Computed values

At the PET-OMAD-S (machine-learned potential) level, BiNb2PS4 (space group P-3m1) shows a shear modulus (Hill average) of 30.00 GPa, a Young's modulus (Hill average) of 80.84 GPa, an elastic constant C11 of 141.3 GPa, an elastic constant C12 of 65.66 GPa, an elastic constant C13 of 37.82 GPa and an elastic constant C33 of 236.7 GPa.

At the HSEsol level, InGaBi2 (space group P-4m2) shows a calculated band gap of 0.0 eV.

At the AM05 level, a nanosheet of Mn2GeO2 shows a work function of 4.4 eV.

At the PBEsol level, Mg5ZnO6 (space group Cmmm) shows a lowest optical phonon at the zone centre (negative if imaginary) of 170.3 cm⁻¹, a mean electronic relative permittivity of 3.502 and a long-wavelength refractive index (mean over directions) of 1.871.

According to PBEsol, a nanosheet of InGaSe2 (biaxial strain ε_∥ = +2%) has an energy relative to the unstrained cell of 6.021 meV/atom and a mean in-plane stress, positive in tension of 1.491 N/m.

According to HSE03, BaLiTeF (space group P4/nmm) has a calculated smallest direct gap of 3.206 eV.

At the SevenNet-0+D3(BJ) (machine-learned potential) level, Ba2BiNbO6 (space group Amm2) (remark: without LO-TO splitting) shows a highest zone-center phonon of 736 cm⁻¹.

According to PBE, Co2FeCd (space group Fm-3m) has a volume of 13 Å³ per atom.

At the PBEsol level, In2NAs (space group R3m) (-3% biaxial strain parallel to (0001), zero out-of-plane strain) shows a calculated band gap of 0.0 eV.

At the PBEsol level, LiCdPO4 (space group Pnma) (uniaxial strain ∥ [100]: -1.5%) shows a volume of 12 Å³ per atom. Experimentally, unstrained LiCdPO4 (Pna21) has a volume of 11.54 Å³/atom (diffraction).

According to r2SCAN, CdZnO2 (space group P3m1) ((0001) in-plane biaxial strain of -1.5%) has an energy relative to the unstrained cell of 2.899 meV/atom and a mean in-plane stress, positive in tension of -2.229 GPa.

At the r2SCAN level, SrCaTi2O6 (space group I-42m) (-3.6% biaxial strain parallel to (001), zero out-of-plane strain) (remark: without LO-TO splitting) shows a highest zone-center phonon of 902 cm⁻¹.

According to r2SCAN, W2MoCrN4 (space group P-3m1) (uniaxial strain ∥ [0001]: -1%) (remark: doubtful) has an energy relative to the unstrained cell of 2.015 meV/atom and a uniaxial stress, positive in tension of -6.921 GPa.

At the PET-OMat-S (machine-learned potential) level, In4NP2Sb (space group P-4m2) shows a formation energy of 0.0 eV per atom.

According to HSE03, In2AlP3 (space group I-4m2) (at the lattice parameters of In2AlAs3) has a calculated band gap of 1.0 eV.

At the PBE level, Ba2SbVO6 (space group P4/mmm) (AFM stacking of FM (110) layers) shows a largest spin moment on one atom of 0.864 μB and an energy relative to the ferromagnetic start of 109.0 meV per V atom.

According to PBEsol, ScInN2 (space group Pmn21) (uniaxial strain ∥ [001]: +1.6%) has an electron effective mass of 0.34 electron masses.

At the PET-OMat-S+D3(BJ) (machine-learned potential) level, rock-salt BaSe (space group Fm-3m) shows a volume of 36 Å³ per atom. In the lab, it shows a volume of 35.94 Å³/atom (diffraction).

According to r2SCAN, La2FeScO6 (space group P4/mmm) has a magnetic moment of 0.4 μB per atom.

At the MACE-MPA-0 (machine-learned potential) level, SnGe2SiO8 (space group Pmmm) shows a bulk modulus of 209 GPa.

At the r2SCAN level, Ni7Al2Ge2 (space group P-6m2) ((0001) in-plane biaxial strain of -2.25%) shows a density of states within about 0.4 eV of the Fermi level of 0.458 states/eV per atom.

According to PBEsol, Hg6SeTe5 (space group P2/m) has a density of states within about 0.4 eV of the Fermi level of 0.412 states/eV per atom.

According to PBE, SnSi4C5 (space group I-4m2) has a volume of 12 Å³ per atom.

At the LDA level, CoNi3Si8 (space group Cmmm) shows a density of states within about 0.4 eV of the Fermi level of 0.197 states/eV per atom.